Calculated properties

With vdW-DF-cx, we obtain for TaMo<sub>3</sub>S<sub>8</sub> (P-6m2) ((0001) in-plane biaxial strain of +3%) a volume per atom of 19 Å³ per atom. With ADP (force field), we obtain for body-centered cubic columbium a volume per atom of 18 Å³ per atom. Experimentally, Nb (Im-3m) has a volume of 18.07 Å³/atom (diffraction). With PBE, we obtain for HfZrCu<sub>2</sub>Si<sub>4</sub> (P4mm) a volume per atom of 15 Å³ per atom. With SevenNet-0+D3(BJ) (machine-learned potential), we obtain for Al2PAs (R3m) a volume per atom of 21 Å³ per atom. With non-SCC DFTB (tight binding), we obtain for alpha-quartz SiO2 (P3121) (+1% uniaxial strain along [0001]) a volume per atom of 12 Å³ per atom. In the lab, unstrained SiO2 (P3221) shows a volume of 12.56 Å³/atom (diffraction). With r2SCAN+rVV10, we obtain for ordered In<sub>0.75</sub>Ga<sub>0.25</sub>Sb (Pmm2) a volume per atom of 33 Å³ per atom. With PW91, we obtain for fcc palladium a volume per atom of 15 Å³ per atom. As measured, Pd (Fm-3m) has a volume of 14.71 Å³/atom (diffraction). Calculations on CuZr (Pm-3m) (-1% uniaxial strain along [110]) with PET-OMat-S (machine-learned potential) yield a volume per atom of 17 Å³ per atom. Calculations on ZrPtS<sub>4</sub> (P2/m) ((100) in-plane biaxial strain of -1.5%) with PBE+D3(BJ) yield a volume per atom of 19 Å³ per atom. With PET-OMat-S+D3(BJ) (machine-learned potential), we obtain for ordered W<sub>0.5</sub>Mo<sub>0.5</sub>S<sub>2</sub> (R3m) ((0001) in-plane biaxial strain of +0.75%) a volume per atom of 18 Å³ per atom. Calculations on AlIn<sub>5</sub>SbAs<sub>5</sub> (Pm) with MACE-MPA-0 (machine-learned potential) yield a volume per atom of 30 Å³ per atom. Calculations on Hf2SrBaO6 (P4/mmm) ((001) biaxial strain, ε = -1.5%) with PET-OMAD-S (machine-learned potential) yield a volume per atom of 14 Å³ per atom. Calculations on Nb<sub>4</sub>P<sub>2</sub>O (P-6m2) (pressurized to 4 GPa) with optB88-vdW yield a volume per atom of 16 Å³ per atom. With MACE-MPA-0 (machine-learned potential), we obtain for In<sub>4</sub>TeSe<sub>2</sub>S (Cm) a volume per atom of 30 Å³ per atom. Calculations on hafnium chloronitride (R-3m) ((0001) in-plane biaxial strain of +1.5%) with PET-MAD-S 1.6+D3(BJ) (machine-learned potential) yield a volume per atom of 17 Å³ per atom. With CHGNet 0.3.0 (machine-learned potential), we obtain for In<sub>2</sub>GaAlSe<sub>6</sub> (R3) (uniaxial [0001] strain of +3%) a volume per atom of 24 Å³ per atom.